DFT results

formula  symmetry  case  functional  remark  result  lab value
TiNb2Si2  P4/mbm  -  PET-MAD-S 1.6 (machine-learned potential)  -  volume 15.6 Å³ per atom  -
MgCu4In  F-43m  -  HSE06  -  formation energy -0.14 eV per atom  -
AuCuHgSiS4  I-4  -  HSE06  -  calculated smallest direct gap 1.204 eV  -
La6P2SeS3  C2  -  PET-OMAD-S (machine-learned potential)  -  volume 25.8 Å³ per atom  -
Sr3Mg3N2Sb2  Fmmm  -  LDA  doubtful: the cell and its end members may not have kept one structure  energy of mixing from Sr3NSb and Mg3NSb in the Pm-3m structure 55.66 meV/atom  -
CdSnPSb  I212121  -  LDA  -  volume 28.3 Å³ per atom  -
Ti3ReNi2  P4/mmm  -1.5% uniaxial strain along [100]  HSE06  without LO-TO splitting  highest zone-center phonon 331 cm⁻¹  -
Fr2MnCdBrCl5  Cm  -  r²SCAN+rVV10  -  magnetic moment 0.50 μB per atom  -
ordered Ga0.5Al0.5N  P-4m2  +0.8% biaxial strain in the (001) plane  LDA  -  energy relative to the unstrained cell 0.980 meV/atom; mean in-plane stress, positive in tension 2.131 GPa  -
Mo6IrPt  P4/mmm  -  PET-MAD-S 1.6 (machine-learned potential)  -  bulk modulus 248 GPa  -
Sr3VBiO8  R3m  -  HISS  -  volume 15.3 Å³ per atom  -
Ca2BiSb2  Immm  -1.2% biaxial strain in the (100) plane  PET-MAD-S 1.6 (machine-learned potential)  without LO-TO splitting  highest zone-center phonon 181 cm⁻¹  -
Mo2Si  I4/mcm  +1.8% shear strain between [100] and [001]  HSE06  without LO-TO splitting  highest zone-center phonon 476 cm⁻¹  -
CN  Pnnm  +1% uniaxial strain along [010]  optB88-vdW  -  lowest optical phonon at the zone centre (negative if imaginary) 296.1 cm⁻¹  -
ScSb  P63/mmc  at 1 GPa  LDA  -  density of states within about 0.2 eV of the Fermi level 0.251 states/eV per atom; mean Fermi velocity 5.170 10⁵ m/s  -
Ca2AgAuCu2Si4  C222  -  HSE06  -  density of states within about 0.4 eV of the Fermi level 0.258 states/eV per atom; shear modulus (Hill average) 47.72 GPa; Young's modulus (Hill average) 121.9 GPa; highest zone-centre vibration of the computed cell 444.5 cm⁻¹; energy of mixing from CaAgCuSi2 and CaAuCuSi2 in the I-4m2 structure -0.310 meV/atom; Poisson's ratio (Hill average) 0.277  -
HfCuGe  P-6m2  -  r2SCAN  -  formation energy -0.45 eV per atom  -
Ca2CdO3  Immm  -  vdW-DF3-opt2  -  lowest optical phonon at the zone centre (negative if imaginary) -192.8 cm⁻¹  -
ZnCdHg2SeTe3  Pmm2  -  r2SCAN  -  volume 31.9 Å³ per atom  -
ZrIrZnIn  F-43m  -1% uniaxial strain along [110]  MS-B86bl  -  volume 17.3 Å³ per atom  -
NaAgHgSiTe4  I-4  -  PBEsol  doubtful  mean electronic relative permittivity 10.05; long-wavelength refractive index (mean over directions) 3.171  -
AlNbPt2  P4/mmm  -  LDA  -  bulk modulus 243 GPa  -
K2Na2HgAs2  R-3m  -  PBEsol  -  hole mass (harmonic mean over directions) 1.083 m_e; shear modulus (Hill average) 6.79 GPa; Young's modulus (Hill average) 18.12 GPa; elastic constant C11 30.51 GPa; elastic constant C12 9.48 GPa  -
SrNiGe3  I4mm  -  PBEsol  -  elastic constant C33 142.6 GPa; elastic constant C44 51.22 GPa; Drude plasma energy (mean over directions) 4.842 eV; Drude plasma energy (in the basal plane) 5.196 eV; Drude plasma energy (along c) 4.042 eV; resistivity times mean free path, ρλ (mean over directions) 15.62 10⁻¹⁶ Ω m²  -
HfTe4  P4/mcc  -  LDA  -  formation energy -0.51 eV per atom  -
Li2O  Fm-3m  +0.8% biaxial strain in the (110) plane  r2SCAN  -  static dielectric constant 7.2  Li2O (Fm-3m): static permittivity 8.06 (by infrared reflectivity, on a single crystal)
beta-Ga2O3  C2/m  -2% uniaxial strain along [010]  GW (G0W0 from r²SCAN)  -  calculated band gap 4.62 eV  unstrained Ga2O3 (C2/m): band gap 4.8 eV
BaAu2  P6/mmm  -  r2SCAN  -  density 10.38 g/cm³; mean distance to the nearest neighbour 3.029 Å; lattice constant a 4.845 Å; lattice constant c 4.181 Å; mean distance from the Ba site to its 14 nearest neighbours 3.591 Å  a = 4.804, c = 4.119 Å (diffraction)
antifluorite Sr2Si  -  -1.6% biaxial strain in the (001) plane  vdW-DF-cx  -  calculated band gap 0.64 eV  -
TiVC2  P63/mmc  -  PBEsol  -  formation energy -0.69 eV per atom  -
SeAt  P-1  -  r²SCAN+D3(BJ)  -  lattice constant a 4.669 Å; lattice constant b 6.148 Å; lattice constant c 6.596 Å; density 5.721 g/cm³; mean distance to the nearest neighbour 2.610 Å  -
CsAgCaTe2  I-4m2  -  BLYP  -  hole mass (harmonic mean over directions) 0.954 m_e  -